Within r2SCAN meta-GGA, YInAlN<sub>3</sub> [P3m1] is found to have a low-frequency dielectric constant of 40.3.

Within GGA-PBE, MgSiN2 [R3m] (-1.5% biaxial strain in the (0001) plane) is found to have a low-frequency dielectric constant of 9.2. Experiment gives unstrained MgSiN2 (Pna21) a static permittivity of 10 (powder).

B3 BeS (uniaxial strain ε = -3% along [001]) was studied in GGA-PBE, where its low-frequency dielectric constant equals 7.3.

Within GGA-PBEsol, reidite (ZrSiO<sub>4</sub>) [I4<sub>1</sub>/a] (under biaxial strain of +2% in the (100) plane) is found to have a low-frequency dielectric constant of 16.3. Experimentally, unstrained ZrSiO4 (phase not stated) has a static permittivity of 12.6.